Task: estimate the vdW-DF result for PtNi6Zn2(100) (C2/m) (7.6 Å film).
Answer: density of states within about 0.2 eV of the Fermi level 1.251 states/eV per atom, spin polarisation near the Fermi level -66.11 % and largest spin moment on one atom 0.648 μB

Measurements on Mn3Sn (P63/mmc) find an ordered moment of 3 μB (for Mn, by neutron diffraction).
Task: estimate the BLYP result for Mn3Sn (P6_3/mmc).
Answer: density of states within about 0.2 eV of the Fermi level 1.012 states/eV per atom, spin polarisation near the Fermi level 19.55 % and largest spin moment on one atom 1.634 μB

Q: What does r2SCAN give for Co2PtPd (P4/nmm)?
A: The density of states within about 0.2 eV of the Fermi level is 0.707 states/eV per atom, the spin polarisation near the Fermi level is -59.50 % and the largest spin moment on one atom is 2.169 μB.

Task: estimate the HSE12s result for MgYAu2(110) (P4/mmm) (7.2 Å film).
Answer: density of states within about 0.2 eV of the Fermi level 0.455 states/eV per atom